First-principles data

## Pb₂SnTiO₆ (space group P4mm), input geometry with Cm symmetry
r2SCAN results
total-energy difference E − E_P4mm: 0.00 meV/atom

## HfPtSe₄ (space group P2/m)
HSE03 results
calculated bandgap energy: 0.38 eV

## HfPtSi (space group F-43m)
PBEsol results
directionally averaged hole effective mass (harmonic mean): 0.437 mₑ
Hill shear modulus: 71.40 GPa
Hill Young's modulus E_H: 188.8 GPa
C11: 248.4 GPa
C12: 141.5 GPa

## Fe3Co4Pt (space group Cmmm), -1.2% uniaxial strain along [001]
MACE-MPA-0 (machine-learned potential) results
average volume per atom: 12.2 A^3/atom

## CdAgPO₄ (space group Cmcm), biaxial ε_∥ = -1%, (001) plane
PBEsol results
calculated lowest direct bandgap: 1.746 eV

## PtCoAl₄ (space group P4/mmm)
MACE-MPA-0 (machine-learned potential) results
C44: 49.21 GPa
VRH Poisson's ratio: 0.309
longitudinal acoustic velocity (polycrystalline average): 5.945 km s⁻¹
v_t (polycrystal): 3.124 km s⁻¹
elastic-constant Debye temperature T_D: 412.2 K

## tetragonal LaOCl (space group P4/nmm), +1.5% biaxial strain in the (001) plane
PBEsol results
E_strain: 3.219 meV/atom
mean in-plane normal stress in the tension-positive convention: 1.843 GPa

## chalcopyrite AgInSe₂
PBEsol results
lattice parameter a: 6.064 angstrom
cell length c: 11.89 angstrom
D_calc: 5.784 g/cm³
mean nearest-neighbour distance: 2.608 angstrom
smallest separation between any silver atom and another atom: 2.607 angstrom
observed: a = 6.095, c = 11.69 Å (chalcopyrite, 298 K), density = 5.81 g/cm³ (chalcopyrite, X-ray)

## ordered Ga₁.₅Al₀.₅PBi (space group Amm2)
LAK results
average volume per atom: 27.0 A^3/atom

## YScN₂ (space group Fd-3m)
PBEsol results
average volume per atom: 12.7 A^3/atom

## α-cristobalite SiO₂ (space group P4₁2₁2), biaxial ε_∥ = +2.4%, (001) plane
PBE results
lattice parameter a: 5.214 angstrom
cell length c: 7.163 angstrom
D_calc: 2.050 g/cm³
mean nearest-neighbour distance: 1.624 angstrom
shortest Si–neighbor distance in the first coordination shell: 1.624 angstrom
maximum first-shell Si–neighbour separation r_max: 1.625 angstrom
observed: unstrained SiO2 (cristobalite, P41212): density = 2.3 g/cm³ (listed as specific gravity); unstrained SiO2 (α cristobalite, P41212): a = 4.97, c = 6.92 Å

## Nb₄C₃N (space group Pm-3m)
LAK results
remark: doubtful
D(E) averaged from about 0.2 eV below to about 0.2 eV above E_F: 0.352 states/eV per atom

## VO₂ (space group Fm-3m)
vdW-DF-cx+U results
D(E) averaged from about 0.2 eV below to about 0.2 eV above E_F: 0.640 states/eV per atom
Fermi-surface average of v_F: 1.684 10⁵ m/s
spin polarisation in the vicinity of the Fermi level: 97.74 %
Hill shear modulus: 110.1 GPa
Hill Young's modulus E_H: 289.4 GPa
C11: 570.4 GPa

## ordered In₀.₅Ga₁.₅O₃ (space group R-3), R-3 ordering, 50% unlike pairs
HSE06@PBE results
calculated bandgap energy: 3.68 eV
observed: In0.5Ga1.5O3 (alloy, monoclinic beta-Ga2O3 type (dominant), C2/m): band gap = 4.55 eV (film)

## ScBN₂ (space group P3m1), fixed AlBN₂ cell
TASK results
calculated bandgap energy: 2.58 eV

## Ruddlesden-Popper Ba₂ZrS₄, biaxial ε_∥ = -1%, (001) plane
PBEsol results
remark: without LO-TO splitting
highest phonon wavenumber at q = 0 (without LO–TO splitting): 389 cm⁻¹

## ZrHf2TaSi8 (space group C222)
r2SCAN results
ΔE_f: -0.47 eV per atom

## BaHgTe2 (space group R-3m)
revPBE results
calculated bandgap energy: 0.31 eV

## Na₃CaBiSe₄ (space group P-43m)
SevenNet-l3i5 (machine-learned potential) results
lowest zone-centre optic mode frequency (negative when imaginary): 44.89 cm⁻¹

## Na₂Br₃ (space group R-3c)
PBE results
ΔE_f: -1.17 eV per atom

## ZnHgBr4, sheet, +3.6% biaxial strain in its plane
PBE+D4 results
calculated bandgap energy: 2.00 eV

## NbSn₂SSe₅, free-standing 2D crystal, ε_biax = -2% in plane
PBE results
mean nearest-neighbour distance: 2.597 angstrom
thickness between the outermost atoms: 3.447 angstrom
shortest S–neighbor distance in the first coordination shell: 2.582 angstrom
maximum first-shell S–neighbour separation r_max: 2.617 angstrom

## ordered Sn₀.₅Ge₀.₅Se₂ (space group P-42₁m)
PBEsol results
D_calc: 5.557 g/cm³
mean nearest-neighbour distance: 2.558 angstrom
lattice parameter a: 6.243 angstrom
cell length c: 7.776 angstrom
average distance from the Se site to its 3 nearest neighbors: 2.631 angstrom

## ordered Hf₀.₂₅Ti₀.₂₅Zr₀.₅O₂ (space group I-42m), biaxial ε_∥ = +0.75%, (001) plane
PBEsol results
lowest zone-centre optic mode frequency (negative when imaginary): 96.48 cm⁻¹
mean clamped-ion dielectric constant: 5.681
polarization-averaged long-wavelength refractive index: 2.383
optical birefringence (extraordinary minus ordinary): -0.162

## CdZn3O4 (space group P3m1), -0.75% biaxial strain in the (0001) plane
HSE06@PBE results
calculated lowest direct bandgap: 1.715 eV
observed: CdZn3O4 (alloy, P63mc): band gap = 2.46 eV (film, near-band-edge luminescence)

## C₂Si (space group P3m1), biaxial ε_∥ = -2.4%, (0001) plane
HSE06@PBE results
calculated bandgap energy: 1.92 eV

## Na₆ZnS₄ (space group P6₃mc)
HSE06@PBE results
calculated bandgap energy: 3.22 eV
observed: band gap = 3.47 eV (diffuse reflectance)

## CdI2, sheet
r2SCAN results
m_e*: 0.48 mₑ

## Ga4AlP5 (space group I-4m2)
r2SCAN results
remark: without LO-TO splitting
highest phonon wavenumber at q = 0 (without LO–TO splitting): 465 cm⁻¹

## In2AlP3 (space group P3m1)
PBEsol results
ΔE_f: -0.30 eV per atom

## CdSnO₂ (space group Pmm2)
SevenNet-l3i5+D3(BJ) (machine-learned potential) results
ΔE_f: -1.06 eV per atom

## AgCu5Sn2 (space group Pm), -0.75% uniaxial strain along [100]
PET-OMAD-S (machine-learned potential) results
E_strain: 0.182 meV/atom
uniaxial normal stress (compression negative): -0.531 GPa